Simulation summary

Compound	Symmetry	System	Method	Volume [Å³ per atom]	expt.
hexagonal VAlTe4	P-6m2	-	PBE+D3(BJ)	25.1	-
PbZnSeTe	P3m1	-	DFT (PBEsol)	31.5	-
Ga2AlN3	P3m1	P3m1 order with 33% unlike pairs	DFT-LDA	10.8	-
PbCl2-type barium bromide	-	-	DFT (PBEsol)	32.8	volume = 33.90 Å³/atom (diffraction)